DFT results

crystal & space group & case & method & remark & result & experimental value \\
\hline
Zn$_4$STe$_3$ & No. 156 & - & r2SCAN+D3(BJ) & - & electron band mass 0.18 m_e & - \\
MgY$_2$O$_4$ & No. 64 & - & DFT-PBEsol & - & electron band mass 1.10 m_e & - \\
Ir$_2$CoNi & No. 119 & - & DFT-r2SCAN & doubtful: a missing or small moment may come from starting with too little spin, or none & lowest zone-center optical phonon frequency (negative if imaginary) 152.6 cm-1 & - \\
Ca$_3$Ag$_2$Zn$_2$P$_4$ & No. 164 & - & DFT-HSE06 & - & G$_{VRH}$ 40.30 GPa; E$_{Hill}$ 100.9 GPa; second-order elastic constant C$_{11}$ 145.6 GPa; second-order elastic constant C$_{12}$ 58.47 GPa; second-order elastic constant C$_{13}$ 30.92 GPa; second-order elastic constant C$_{33}$ 98.46 GPa & - \\
ZrSn2S5Se & P3m1 & - & rVV10 & - & hole effective mass (harmonic mean over directions) 0.324 m_e; G$_{VRH}$ 21.47 GPa; E$_{Hill}$ 53.97 GPa; second-order elastic constant C$_{11}$ 116.0 GPa; second-order elastic constant C$_{12}$ 31.23 GPa & - \\
HfSi$_2$C$_3$ & No. 156 & - & r2SCAN+D3(BJ)-ATM & - & formation energy -0.23 eV/atom & - \\
Rb$_5$AgO$_2$Te & No. 123 & - & DFT-r2SCAN & - & formation energy -1.11 eV/atom & - \\
CsRbMg2Sb2 & P4mm & - & DD-RSH-CAM & - & calculated minimum direct band gap 1.650 eV & - \\
NaInS$_2$ & No. 164 & - & DFT-PBEsol & - & bulk modulus B$_0$ 51 GPa & - \\
K2SrIn & P4/mmm & - & PBEsol+D3(BJ)+SOC & doubtful & mean Fermi velocity ⟨v$_F$⟩ 2.629 10⁵ m/s & - \\
AsCl₆Cs₂Na & Fm-3m & - & DFT (LDA) & - & formation energy -1.68 eV/atom & - \\
CuC$_2$NH$_2$Br & No. 2 & - & DSH+SOC & - & calculated bandgap 3.50 eV & - \\
hexagonal close-packed zinc metal & - & hexagonal close-packed starting structure & DFT-HSE06 & - & calculated bandgap 0.00 eV & band gap 0 eV (a metal, no gap) \\
H$_2$Pb$_2$SOI$_2$ & No. 8 & - & r2SCAN+rVV10 & - & formation energy -0.85 eV/atom & - \\
Be3ZnSe4 & P-43m & at 10 GPa & DD-RSH-CAM & - & calculated minimum direct band gap 3.767 eV & - \\
Ti2NiAu & P4mm & +1.2% biaxial strain in the (100) plane & DFT-HSE06 & - & calculated bandgap 0.00 eV & - \\